DFT results

rock-salt TiC (space group Fm-3m) / PBE / ν$_{VRH}$: 0.209 / polycrystalline longitudinal elastic wave velocity v$_l$: 10.06 km/s / polycrystalline shear wave velocity: 6.103 km/s / elastic Debye temperature θ$_D$: 926.7 K / average Fermi velocity: 5.707 10⁵ m/s; vs experiment: Poisson's ratio = 0.19, longitudinal speed of sound = 10.03 km/s (298 K), transverse speed of sound = 6.1 km/s (ceramic, 96% dense, pulse-echo ultrasonic), Debye temperature = 923 K
hexagonal Li$_2$CuNbO$_4$ (space group P-6m2) / PBE / DOS within ~0.2 eV of E$_F$: 0.274 states/eV per atom